Calculated properties

Task: estimate the GGA-PBE result for CaCuO2 in P4/mmm.
Answer: N(E) within ~0.2 eV of EF 0.176 states/eV per atom and average vF 6.676 10⁵ m/s

Q: What does r²SCAN give for NiAs-type SnCu in P63/mmc?
A: The N(E) within ~0.2 eV of EF is 0.299 states/eV per atom, the average vF is 11.73 10⁵ m/s, the free-carrier plasma energy averaged over all directions is 8.306 eV, the ħω_p,ab is 8.609 eV, the c-axis Drude plasma frequency is 7.664 eV and the ⟨ρλ⟩ (orientational average) is 9.082 10⁻¹⁶ Ω m².

Q: What does GGA-PBEsol give for B1 ZrN (-2.25% biaxial strain parallel to (001), zero out-of-plane strain)?
A: The N(E) within ~0.2 eV of EF is 0.309 states/eV per atom, the average vF is 10.66 10⁵ m/s, the free-carrier plasma energy averaged over all directions is 9.245 eV, the ħω_p,ab is 9.324 eV, the c-axis Drude plasma frequency is 9.085 eV and the ⟨ρλ⟩ (orientational average) is 6.364 10⁻¹⁶ Ω m².
When ZrN (Fm-3m) is measured, the plasma energy is 8.07 eV (film, 295 K, Drude-Lorentz fit to published optical spectra), the plasma energy is 7.66 eV (film, 295 K, Drude-Lorentz fit to published optical spectra) and the plasma energy is 8.08 eV (film, Drude-Lorentz fit to a published dielectric function).

Q: What does GGA-PBEsol give for CrB-type CaSi in Cmcm, No. 63?
A: The N(E) within ~0.2 eV of EF is 0.464 states/eV per atom, the free-carrier plasma energy averaged over all directions is 3.008 eV and the ⟨ρλ⟩ (orientational average) is 24.55 10⁻¹⁶ Ω m².

Q: What does GGA-PBEsol give for NbSiC₂ in P4̄m2, No. 115?
A: The N(E) within ~0.2 eV of EF is 0.644 states/eV per atom, the average vF is 3.428 10⁵ m/s, the isotropic shear modulus μ (Hill approximation) is 49.06 GPa, the Young's modulus (Voigt–Reuss–Hill average) is 135.9 GPa, the elastic modulus C11 is 344.4 GPa and the elastic modulus C12 is 89.21 GPa.

Q: What does GGA-PBEsol give for delta-AuSn in P63/mmc?
A: The N(E) within ~0.2 eV of EF is 0.318 states/eV per atom, the average vF is 11.39 10⁵ m/s, the free-carrier plasma energy averaged over all directions is 7.367 eV, the ħω_p,ab is 7.586 eV, the c-axis Drude plasma frequency is 6.908 eV and the ⟨ρλ⟩ (orientational average) is 10.91 10⁻¹⁶ Ω m².

Task: estimate the GGA-PBEsol result for 1T-PdTe₂ (under biaxial strain of +1.2% in the (0001) plane).
Answer: N(E) within ~0.2 eV of EF 0.482 states/eV per atom, average vF 6.521 10⁵ m/s, free-carrier plasma energy averaged over all directions 5.737 eV, ħω_p,ab 5.963 eV, c-axis Drude plasma frequency 5.258 eV and ⟨ρλ⟩ (orientational average) 12.48 10⁻¹⁶ Ω m²
In the lab, PdTe2 (P-3m1) shows a plasma energy of 4.5 eV (roughly, in the basal plane, at a low temperature, from the optical conductivity's spectral weight, on a single crystal). In the lab, unstrained PdTe2 (P-3m1) shows a plasma energy of 4.5 eV (in the basal plane, 10 K, infrared reflectivity).

Task: estimate the GGA-PBE result for Ga₂PAs in R3̄m, No. 166 (lattice parameters set to Al₂PAs values).
Answer: N(E) within ~0.2 eV of EF 0.449 states/eV per atom and average vF 8.300 10⁵ m/s

Task: estimate the GGA-PBEsol result for rock-salt BP.
Answer: N(E) within ~0.2 eV of EF 0.375 states/eV per atom, average vF 10.92 10⁵ m/s and energy difference ΔE with respect to the wurtzite phase 973.4 meV per atom

Q: What does PBE+SOC give for AlZr₃ in Pm3̄m, No. 221 (2 GPa)?
A: The N(E) within ~0.2 eV of EF is 0.704 states/eV per atom and the average vF is 3.485 10⁵ m/s.

Task: estimate the GGA-PBEsol result for CuAu-type BiNa (remark: doubtful: the k-mesh, or the interpolation on it, may be too coarse).
Answer: N(E) within ~0.2 eV of EF 0.386 states/eV per atom

Q: What does r²SCAN give for TiHfN in Pmn2₁, No. 31?
A: The N(E) within ~0.2 eV of EF is 0.424 states/eV per atom, the isotropic shear modulus μ (Hill approximation) is 116.7 GPa, the Young's modulus (Voigt–Reuss–Hill average) is 293.5 GPa, the free-carrier plasma energy averaged over all directions is 3.723 eV, the ⟨ρλ⟩ (orientational average) is 14.71 10⁻¹⁶ Ω m² and the Voigt-Reuss-Hill Poisson ratio ν_VRH is 0.257.

Q: What does SCAN give for InBNSb in R3m, No. 160?
A: The N(E) within ~0.2 eV of EF is 0.115 states/eV per atom.

Task: estimate the GGA-PBE result for SnAuPdSb in P3m1, No. 156.
Answer: N(E) within ~0.2 eV of EF 0.410 states/eV per atom and average vF 8.636 10⁵ m/s

Q: What does GGA-PBE give for AlLiSi in P4/nmm, No. 129?
A: The N(E) within ~0.2 eV of EF is 0.161 states/eV per atom.

Q: What does r2SCAN+SOC give for Nb3Rh in Pm-3n (remark: doubtful)?
A: The N(E) within ~0.2 eV of EF is 0.644 states/eV per atom.

Task: estimate the GGA-PBE result for IrNb in Pmma, No. 51 (lattice parameters set to WIr values).
Answer: N(E) within ~0.2 eV of EF 0.916 states/eV per atom

Q: What does rVV10 give for AlAgPtRu in F4̄3m, No. 216?
A: The N(E) within ~0.2 eV of EF is 0.957 states/eV per atom and the average vF is 3.306 10⁵ m/s.

Task: estimate the r²SCAN result for W₂BSi in P6̄m2, No. 187 (lattice parameters set to W₂CSi values).
Answer: N(E) within ~0.2 eV of EF 0.656 states/eV per atom, average vF 3.674 10⁵ m/s, free-carrier plasma energy averaged over all directions 4.944 eV, ħω_p,ab 4.212 eV, c-axis Drude plasma frequency 6.151 eV and ⟨ρλ⟩ (orientational average) 8.772 10⁻¹⁶ Ω m²

Q: What does GGA-PBE give for Ag in Fm3̄m, No. 225 (remark: doubtful)?
A: The N(E) within ~0.2 eV of EF is 0.271 states/eV per atom.

Q: What does DFT-LDA give for L10 CuAu in P4/mmm, No. 123?
A: The N(E) within ~0.2 eV of EF is 0.302 states/eV per atom, the average vF is 10.89 10⁵ m/s, the free-carrier plasma energy averaged over all directions is 8.279 eV, the ħω_p,ab is 8.226 eV, the c-axis Drude plasma frequency is 8.384 eV and the ⟨ρλ⟩ (orientational average) is 8.240 10⁻¹⁶ Ω m².

Q: What does WC give for Al in Fm3̄m, No. 225?
A: The N(E) within ~0.2 eV of EF is 0.403 states/eV per atom, the average vF is 14.17 10⁵ m/s, the free-carrier plasma energy averaged over all directions is 12.45 eV and the ⟨ρλ⟩ (orientational average) is 5.008 10⁻¹⁶ Ω m².
Experimentally, Al (Fm-3m) has a plasma energy of 15.1 eV (Drude plasma energy) and a product of resistivity and mean free path of 7.6 10⁻¹⁶ Ω m² (single crystal, by Fuchs' model, residual resistivity against thickness).

Task: estimate the r²SCAN result for Pt₂Si in I4/mmm, No. 139 (under biaxial strain of -3% in the (001) plane).
Answer: N(E) within ~0.2 eV of EF 0.232 states/eV per atom, average vF 12.18 10⁵ m/s, free-carrier plasma energy averaged over all directions 8.007 eV, ħω_p,ab 6.960 eV, c-axis Drude plasma frequency 9.770 eV and ⟨ρλ⟩ (orientational average) 9.842 10⁻¹⁶ Ω m²

Task: estimate the DFT-LDA result for B2 YZn in Pm-3m (-1.5% uniaxial strain along [001]).
Answer: N(E) within ~0.2 eV of EF 1.169 states/eV per atom, average vF 2.739 10⁵ m/s, strain energy per atom 0.918 meV per atom and σ_uniaxial (tensile > 0) -0.865 GPa

Q: What does DFT-LDA give for AlNiCoTa in P4mm, No. 99 (lattice parameters set to TaRuNiAl values)?
A: The N(E) within ~0.2 eV of EF is 1.100 states/eV per atom, the average vF is 2.861 10⁵ m/s and the maximum atom-resolved spin moment is 0.000 Bohr magnetons.

Task: estimate the TPSS result for BeTaSi in P63/mmc.
Answer: N(E) within ~0.2 eV of EF 0.318 states/eV per atom

Q: What does GGA-PBE give for WSiC₂ in R3m, No. 160?
A: The N(E) within ~0.2 eV of EF is 0.387 states/eV per atom and the average vF is 3.446 10⁵ m/s.

Q: What does GGA-PBE give for CaF2-type Ga₂Pt (under biaxial strain of -2% in the (110) plane)?
A: The N(E) within ~0.2 eV of EF is 0.413 states/eV per atom, the average vF is 9.805 10⁵ m/s and the mean biaxial stress (tension positive) is -3.406 GPa.

Q: What does GGA-PBEsol give for Heusler InNi₂Zr in Fm3̄m, No. 225?
A: The N(E) within ~0.2 eV of EF is 0.801 states/eV per atom, the average vF is 3.373 10⁵ m/s, the isotropic shear modulus μ (Hill approximation) is 60.58 GPa, the Young's modulus (Voigt–Reuss–Hill average) is 161.0 GPa, the elastic modulus C11 is 212.7 GPa and the elastic modulus C12 is 129.2 GPa.

Task: estimate the SCAN result for SnGe in F4̄3m, No. 216 (under biaxial strain of -3% in the (001) plane).
Answer: N(E) within ~0.2 eV of EF 0.033 states/eV per atom

Task: estimate the AM05 result for Au2PdSn in P-6m2.
Answer: N(E) within ~0.2 eV of EF 0.472 states/eV per atom and average vF 6.860 10⁵ m/s

Q: What does PBE+SOC give for face-centered cubic Pd (6 GPa)?
A: The N(E) within ~0.2 eV of EF is 2.014 states/eV per atom and the average vF is 2.895 10⁵ m/s.